Simulation summary

Rb2PtAs2 (Cmcm) / DFT (r2SCAN) / average volume per atom 31 Å³ per atom
Ru2B3 (P63/mmc) / DFT (r2SCAN) / ΔEf -0.4 eV/atom
Li13Ni9O22 (P-1), (001) facet / DFT (r2SCAN) / γ_surf 1.1 J/m2
Bi4O7 (P-1), (102) facet, against: water / r2SCAN+rVV10 / semilocal ionization energy 6.23 eV / electron affinity at the semilocal level 4.73 eV
LaTiN2 (Pmmn), (102) surface / DFT (r2SCAN) / WF 3.3 eV
AgPtAsS2 (Cmc21), neutral vacant silver site (Va(Ag)) / DFT (r2SCAN) / vacancy-induced change in total magnetic moment 0.00 μ_B
Hf3SiN (Cmcm), (130) facet / DFT (r2SCAN) / γ_surf 1.8 J/m2
LiIn3As2S2 (P-4m2) / G0W0 from r2SCAN (with r2SCAN's spin-orbit coupling added) / theoretical lowest direct energy gap at the G0W0 level including spin–orbit interaction 1.24 eV / smallest vertical gap minus band gap by single-shot GW including spin-orbit effects 0.00 eV
sodium aluminum iodide (Pnma) / r2SCAN+rVV10 / ΔEf -1.0 eV/atom
quadruple perovskite DyCu3Mn4O12 / DFT (r2SCAN) / bulk modulus 232 GPa
L10 NiPt (P4/mmm) / DFT (r2SCAN) / elongation of the Wulff shape 1 / particle flatness (Wulff model) 1.03 / average surface energy γ_avg of the Wulff particle 1.86 J/m2 / energy of formation for a particle 5 nanometres in size 0.069 eV/atom / equilibrium morphology sphericity 0.91
P4Se4 (P21/c) / hybrid DFT (HSE06) / theoretical minimum direct band gap 2.26 eV / theoretical Eg^SOC 1.99 eV
KLiBi2S4 (Cmcm) / hybrid DFT (HSE06) / theoretical minimum direct band gap 1.47 eV
Bi16Mg7ScO48 (Fmmm) / r2SCANh / magnetic moment per atom 0.0 μ_B/atom
Cr3NiP4 (Pm) / DFT (r2SCAN) / ΔEf -0.5 eV/atom
Ba2ZnMoO6 (Fm-3m) / an optimally tuned hybrid with spin-orbit coupling / theoretical band gap Eg 3.9 eV
MgSb2Te4 (R-3m) / r2SCAN+rVV10 / average volume per atom 31 Å³ per atom
Ag2CdGeS4 (I-4) / hybrid DFT (HSE06) / valence-band Nv*K* at the HSE06 level 4.8 / minimum effective mass of holes over all directions at the HSE06 level 1.23 m0 / maximum effective mass of holes over all directions with the HSE06 hybrid functional 1.31 m0 / HSE06 minimum direct VB1–VB2 splitting near the VBM 0.03 eV / assured Nv*K* for holes (HSE06) 3.0 / assured m*_DOS,h (HSE06) 2.90 m0
Ba3Ga3N5 (C2/c) / DFT (r2SCAN) / average volume per atom 17 Å³ per atom [measured: volume 17.38 Å³/atom (293 K, diffraction)]
In2Bi (P63/mmc) / r2SCAN+rVV10 / magnetic moment per atom 0.0 μ_B/atom
TaVB4 (P6/mmm), (10-13) facet / r2SCAN+rVV10 / γ_surf 2.7 J/m2
antimony oxysulfide (P4/nmm), (110) facet / r2SCAN+D4 (remark: perhaps lowered by a distortion) / γ_surf 0.2 J/m2
Mg17Zn9RuO27 (R3m), (11-23) facet / DFT (r2SCAN) (remark: perhaps lowered by a distortion) / γ_surf 2.0 J/m2
Sc16IrC8 (P-3m1) / DFT (r2SCAN) / calculated density 3.72 g/cc / E_coh 5.87 eV/atom / electronic DOS g(EF) 0.327 per eV per atom
Ba3Cu2O6 (I4/mmm) / DFT (r2SCAN) / average volume per atom 15 Å³ per atom
Hf2FeGe2 (C2/m) / DFT (r2SCAN) / average volume per atom 17 Å³ per atom
ordered Mg0.25Hg0.75Te (P-43m) / the study of doping limits (r2SCAN+rVV10, against HSE06's band edges) / EC − EF at the n-type doping limit -0.23 eV / p-type doping limit relative to the valence band maximum -0.01 eV / lower of the n-type and p-type doping limits -0.23 eV
ordered Hf0.75Zr0.25O2 (P-1), aluminum interstitial defect (Al(i)) / r2SCAN, against HSE06's band edges / energy separation between the deepest defect level and the nearest band edge 1.24 eV
ScZrOs2 (Fm-3m), (110) surface / the study of adsorption in HSE06 (starting from r2SCAN's structures) / HSE06 adsorption energy of CO -3.028 eV
CuBe2GaS4 (I-42m) / DFT (r2SCAN) (remark: no self-trapped carrier was found) / self-trapping energy EST of a hole 0.00 eV
natisite-type Na2TiGeO5 / DFT (r2SCAN) / ε_elec from r2SCAN 3.16
Sc4C3 (I-43d), (100) facet / r2SCAN+rVV10 / electron affinity at the semilocal level 2.53 eV / semilocal ionization energy 3.07 eV